We ran GGA-PBEsol on Mg2Zn2SeTe3 in P3m1 and found that its E_f is -0.68 eV/atom. Experiment gives unstrained TlS (I4/mcm) a band gap of 0.9 eV. When tetragonal thallium monosulfide in I4/mcm (lattice parameters set to TlSe values) is calculated with B3LYP, the theoretical energy band gap is 2.12 eV. We ran GGA-PBEsol on tetragonal Hf4Cr2IrRh in P4/mmm and found that its theoretical density is 14.15 g cm⁻³, its nearest-neighbor distance averaged over all atoms is 2.755 Å, its lattice parameter a is 3.190 Å, its lattice constant c is 12.84 Å and its mean distance between the hafnium site and the 14 closest atoms is 2.952 Å. We ran HSE06 on tetragonal BaSr2Ti3O9 in P4/mmm ((100) plane strained biaxially by +1%, remaining dimensions unchanged) and found that its theoretical direct gap Eg,dir is 3.395 eV. We ran HSE06+BSE on orthorhombic Cd3HgS4 in Amm2 and found that its median photon energy of the optical transitions is 4.576 eV. When an ultrathin sheet of Al2SeS (lattice parameters set to Ga2SeS values) is calculated with LDA, the theoretical direct gap Eg,dir is 2.533 eV. When GaBN2 in P3m1 (+2% biaxial strain in the (0001) plane) is calculated with LDA, the directionally averaged hole effective mass (harmonic mean) is 0.713 m_e, the strain energy per atom is 11.36 meV per atom and the mean in-plane normal stress in the tension-positive convention is 10.41 GPa. We ran SOGGA on Mg2Cd3S3Se2 in R3m (remark: doubtful: it includes the strain energy of another functional's geometry) and found that its E_f is -0.83 eV/atom. We ran PBEsol+U on AuCu3-type GdSn3 (remark: not the ground state) and found that its density of states within about 0.2 eV of the Fermi energy is 0.573 states/eV per atom, its average electron speed at the Fermi level is 7.090 10⁵ m/s and its maximum atom-resolved spin moment is 7.105 Bohr magnetons. When tetragonal Lu2FeGaC in P4/mmm is calculated with HSE06 (remark: without LO-TO splitting), the highest-frequency Γ mode without LO–TO splitting is 749 1/cm. When Rb2GeBr4 in I4/mmm (on the lattice of Cs2GeBr4) is calculated with MS0, the theoretical energy band gap is 1.47 eV. We ran HSE06 on Ba3Sn2O7 in Cmmm (-1.6% biaxial strain in the (100) plane) and found that its maximum distance from Ba to its first-shell neighbors is 2.932 Å. We ran GW (G₀W₀@r²SCAN) on COS in R3m (at 1.5 GPa) and found that its theoretical direct gap Eg,dir is 8.456 eV. When Pt2TaS6 in C2/m is calculated with rVV10, the average volume per atom is 20.7 Å³/atom. When monoclinic C4Br2F6Te in C2/c is calculated with SevenNet-0+D3(BJ) (machine-learned potential) (remark: without LO-TO splitting), the highest-frequency Γ mode without LO–TO splitting is 1686 1/cm. When orthorhombic Nb2Ru3IrCo2 in Pmm2 (under 10 GPa pressure) is calculated with BEEF-vdW, the average volume per atom is 13.6 Å³/atom. When hexagonal MnCoP in P-62m is calculated with r²SCAN, the E_f is -0.63 eV/atom. We ran PET-MAD-S 1.6 (machine-learned potential) on cubic Na4HF3 in Pm-3m and found that its average volume per atom is 12.3 Å³/atom. When rhombohedral Cs2Rb2KCuBi2 in R-3m is calculated with r²SCAN, the conduction-band effective mass is 0.17 m_e. We ran LDA on orthorhombic In5N2Sb3 in Imm2 (uniaxial strain ∥ [010]: -1.6%) and found that its density of states within about 0.2 eV of the Fermi energy is 0.237 states/eV per atom. We ran r²SCAN on an ultrathin sheet of WMo2S6 (biaxially strained in plane by +1.5%) and found that its EA is 4.66 eV. When monoclinic niobium oxide dibromide in C2 is calculated with r²SCAN+rVV10, the theoretical energy band gap is 1.16 eV. We ran r²SCAN on rhombohedral Sc3Ag3VSe8 in R-3m and found that its total magnetic moment per atom is 0.09 μB per atom. We ran r²SCAN on trigonal BeCdHgS3 in P3m1 and found that its E_f is -0.60 eV/atom. We ran r²SCAN on trigonal CsTlZn2P2 in P-3m1 and found that its lowest optical phonon frequency at Γ (imaginary shown as negative) is 33.90 1/cm. When tetragonal perovskite strontium stannate is calculated with HSE06, the energy at which optical absorption first reaches 10 per micrometre is 5.242 eV, the 589 nm reflectivity is 9.478 %, the refractive index at a wavelength of 589 nm is 1.890, the k (589 nm) is 0.000, the refractive index at a wavelength of 193 nm is 2.089 and the k (193 nm) is 0.236. We ran GGA-PBEsol on ZnTi4In5 in P4/mmm and found that its average volume per atom is 18.6 Å³/atom. When monoclinic YScO4 in Cm (-1% biaxial strain parallel to (001)) is calculated with GGA-PBEsol, the strain energy per atom is 2.116 meV per atom and the mean in-plane normal stress in the tension-positive convention is -2.736 GPa. When rhombohedral CaLu2ZrO6 in R3 is calculated with WC, the theoretical energy band gap is 4.42 eV. As measured, Xe (Fm-3m) has a band gap of 9.3 eV (6 K, Wannier fit to the exciton series in reflectivity). When orthorhombic xenon in Fmmm is calculated with DD-RSH-CAM, the theoretical energy band gap is 10.43 eV. We ran LDA on an ultrathin sheet of SnInBiTe4 and found that its theoretical direct gap Eg,dir is 0.600 eV. When rhombohedral Pb6Ge3Si5 in R3m is calculated with HSE06, the theoretical energy band gap is 0.00 eV.